Calculated properties

Crystal & Space group & Case & Method & Remark & Result & observed \\
\hline
Ca2Rh3Ni & R-3m & -1% uniaxial strain along [1-100] & r2SCAN+rVV10 & - & near-Fermi-level density of states (DOS, window half-width ≈ 0.2 eV) 0.808 states/eV per atom; strain energy per atom 0.842 meV atom⁻¹; σ$_{uniaxial}$ (tensile > 0) -1.582 GPa & - \\
face-centered cubic Ag & - & +3% biaxial strain in the (111) plane & LDA & - & near-Fermi-level density of states (DOS, window half-width ≈ 0.2 eV) 0.274 states/eV per atom; average Fermi velocity 13.95 10⁵ m/s; direction-averaged Drude plasma frequency 8.941 eV; intraband plasma energy for polarisation parallel to the basal plane 8.876 eV; intraband plasma frequency ω$_p$ (E ∥ c) 9.070 eV; orientation-averaged ρλ product 8.742 10⁻¹⁶ Ω m² & unstrained Ag (Fm-3m): plasma energy = 9.01 eV (from infrared optical properties), plasma energy = 9 eV, plasma energy = 9.17 eV (Drude fit to measured dielectric function) \\
HfTiCN & R3m, rhombohedral & - & vdW-DF2 & - & ab-plane ρ × λ 9.611 10⁻¹⁶ Ω m²; c-axis resistivity–mean free path product 9.567 10⁻¹⁶ Ω m² & - \\
BaCdSnO4 & Pmc21 & - & PBEsol & - & m$_e$* 0.29 m₀ & - \\
NbTi3N4 & Pmmm & - & HSE06 & - & calculated band gap E$_g$ 0.0 eV & - \\
Al$_3$P$_2$As & C222, orthorhombic & - & GFN1-xTB (tight binding) & - & lowest ω$_{opt}$(Γ) (< 0 if imaginary) 84.27 1/cm & - \\
LuOF & Pnma & - & PBEsol & without LO-TO splitting & maximum zone-center phonon frequency (no LO-TO splitting) 603 1/cm & - \\
CaTlSeCl & R3m, rhombohedral & - & r²SCAN & - & m$_e$* 1.15 m₀ & - \\
BaAg$_2$Ge$_2$ & I4/mmm, tetragonal & - & BEEF-vdW & - & ΔE$_f$ -0.3 eV atom⁻¹ & - \\
AgTaCl$_6$ & R-3, rhombohedral & - & PET-OMAD-S+D3(BJ) (machine-learned potential) & - & isotropic shear modulus μ (Hill approximation) 13.87 GPa; isotropic Young's modulus in the Voigt–Reuss–Hill (VRH) scheme 35.77 GPa; elastic tensor component C$_{11}$ 46.42 GPa; elastic tensor component C$_{12}$ 17.21 GPa; elastic tensor component C$_{13}$ 18.92 GPa; elastic tensor component C$_{33}$ 52.49 GPa & - \\
Nb$_2$CrZn & P4/mmm, tetragonal & - & PBEsol & - & near-Fermi-level density of states (DOS, window half-width ≈ 0.2 eV) 0.513 states/eV per atom & - \\
Tl3VS4 & I-43m & - & PBEsol & - & V/N 26 A^3/atom & volume = 26.41 Å³/atom (diffraction) \\
K$_2$NaAs & F-43m, cubic & - & MACE-MPA-0 (machine-learned potential) & - & bulk modulus B 21 GPa & - \\
Na$_2$GaAlO$_4$ & I-4, tetragonal & - & PBEsol & - & isotropic shear modulus μ (Hill approximation) 34.59 GPa; isotropic Young's modulus in the Voigt–Reuss–Hill (VRH) scheme 90.04 GPa; elastic tensor component C$_{11}$ 154.1 GPa; elastic tensor component C$_{12}$ 45.60 GPa; elastic tensor component C$_{13}$ 66.61 GPa & - \\
cubic GaN & - & +4.5% shear strain between [110] and [001] & PBEsol & - & strain energy per atom 11.00 meV atom⁻¹; σ$_{shear}$ 6.883 GPa & - \\
Mg$_4$SnGeO$_8$ & F-43m, cubic & - & PBEsol & - & v$_t$ (polycrystal) 4.142 km s⁻¹; θ$_D$ from elastic constants 623.7 K & - \\
Ni$_6$BiSb & Cmmm, orthorhombic & - & PET-OMat-S (machine-learned potential) & - & V/N 13 A^3/atom & - \\
SO$_2$ & P1, triclinic & - & rVV10 & - & calculated smallest valence-to-conduction band gap at the same k-point 2.869 eV & - \\
Mg$_2$Ge & P-62m, hexagonal & - & HSE06 & doubtful: it includes the strain energy of another functional's geometry & ΔE$_f$ -0.2 eV atom⁻¹ & Mg2Ge (Fm-3m): formation enthalpy = -27.53 kcal/mol (298 K) \\
LuO$_3$ & Cmcm, orthorhombic & -2% biaxial strain in the (001) plane & HSE06 & - & V/N 11 A^3/atom & - \\
CdAl$_2$Te$_4$ & P-42m, tetragonal & on the lattice of ZnAl2Te4 & HSE06 & - & calculated smallest valence-to-conduction band gap at the same k-point 2.249 eV & - \\
HfRu$_3$N$_4$ & Pm-3m, cubic & - & SOGGA & - & V/N 10 A^3/atom & - \\
Al & Fm-3m & - & HSE06 & - & near-Fermi-level density of states (DOS, window half-width ≈ 0.2 eV) 0.356 states/eV per atom; average Fermi velocity 15.99 10⁵ m/s & - \\
TiZr$_3$Nb$_2$N$_6$ & P-6m2, hexagonal & - & HSE06 & - & ΔE$_f$ -1.6 eV atom⁻¹ & - \\
Co$_8$N & Fm-3m, cubic & - & PBEsol+DMFT & - & long-time d-shell moment in the paramagnet (maximum over sites) 1.297 μ_B; highest instantaneous on-site magnetic moment of the d electrons 1.783 μ_B; mass enhancement factor 2.572 & - \\
Ga3AlP2Sb2 & P3m1 & +2% uniaxial strain along [11-20] & HSE06 & - & strain energy per atom 3.034 meV atom⁻¹; σ$_{uniaxial}$ (tensile > 0) 1.980 GPa & - \\
HgMg2ZnSeTe3 & Amm2 & - & r²SCAN & - & ΔE$_f$ -0.7 eV atom⁻¹ & - \\
La$_2$Ir$_2$Ag & Immm, orthorhombic & - & PBEsol & - & near-Fermi-level density of states (DOS, window half-width ≈ 0.2 eV) 0.682 states/eV per atom; direction-averaged Drude plasma frequency 3.834 eV; orientation-averaged ρλ product 16.37 10⁻¹⁶ Ω m² & - \\
LiScCl$_4$ & P2/m, monoclinic & - & optB88-vdW & doubtful & m$_e$* 1.53 m₀ & - \\
CsPbCO3F & P-6m2 & +0.5% biaxial strain in the (0001) plane & PET-OMat-S (machine-learned potential) & - & lowest ω$_{opt}$(Γ) (< 0 if imaginary) -33.34 1/cm & - \\
InZn3GaSe6 & R3m & - & BEEF-vdW & without LO-TO splitting & maximum zone-center phonon frequency (no LO-TO splitting) 246 1/cm & - \\
GaAlP$_2$ & R3m, rhombohedral & - & mBEEF & - & ΔE (vs. P-4m2 phase) -5.96 meV atom⁻¹ & - \\